## CaTi2O4 [Cmcm]
BEEF-vdW results
mean atomic volume: 11.1 Å³ per atom
observed: volume = 10.87 Å³/atom (diffraction)

## (101)-oriented NaFeP surface [P4/nmm], 9.8 Å film
r²SCAN+rVV10 results
DOS within ~0.2 eV of EF: 0.425 states/eV per atom
spin polarization ratio near the Fermi energy: 48.30 %
highest spin moment of any atom: 2.379 Bohr magnetons

## Zr2InN [P6_3/mmc], P_{N}, 12.5% P
r2SCAN meta-GGA results
cell length a: 3.338 angstrom
lattice parameter c: 14.91 angstrom
average distance from the dopant site to its 6 nearest neighbors: 2.445 angstrom
change in average atomic volume: 2.910 %

## (001)-oriented Ta6Nb5 surface [C2/m], 12.4 Å film
r2SCAN meta-GGA results
surface energy σ: 2.79 J m⁻²

## (11-20)-oriented Ba2PI surface [R-3m], 9.4 Å film
HSE06 hybrid DFT results
calculated direct gap Eg,dir: 1.903 eV

## wurtzite-stannite Cu2CdSiS4, As_{Cu}, 1 in 8
r2SCAN meta-GGA results
remark: doubtful: a label or description may not fit the structure that was computed
average distance from the dopant site to its 4 nearest neighbors: 2.558 angstrom

## NiSn [P6/mmm], (10-11) surface, 11.4 Å film
r2SCAN meta-GGA results
vacuum work function: 4.65 eV

## HgZn4S2Te3 [Cm]
HSE06 hybrid DFT results
calculated maximum bandgap in the neighbourhood of the Fermi energy: 1.257 eV
calculated energy gap between occupied and unoccupied states: 1.257 eV

## Hf2Zr2S7Se [Cm]
HSE06+D3(BJ) results
remark: doubtful: it includes the strain energy of another functional's geometry
formation enthalpy: -1.81 eV per atom

## (100)-oriented SnHg3Se4 surface [I-42m], 9.4 Å film
r2SCAN meta-GGA results
surface energy σ: 0.27 J m⁻²

## (001)-oriented FeAlGe surface [P4/nmm], 5.5 Å film
AM05 results
calculated bandgap: 0.00 eV

## Ti2Ag [I4/mmm], Au_{Ti}, 1 in 18
vdW-DF-cx results
remark: doubtful: it includes the strain energy of another functional's geometry
substitutional energy: -0.12 eV